Ba2Ni3F10 (C2/m): theory against experiment

Volume. Experiment gives 13.36 Å³/atom (diffraction). Calculations give 13.79 Å³/atom with PBE+U and 13.36 Å³/atom with r2SCAN+U.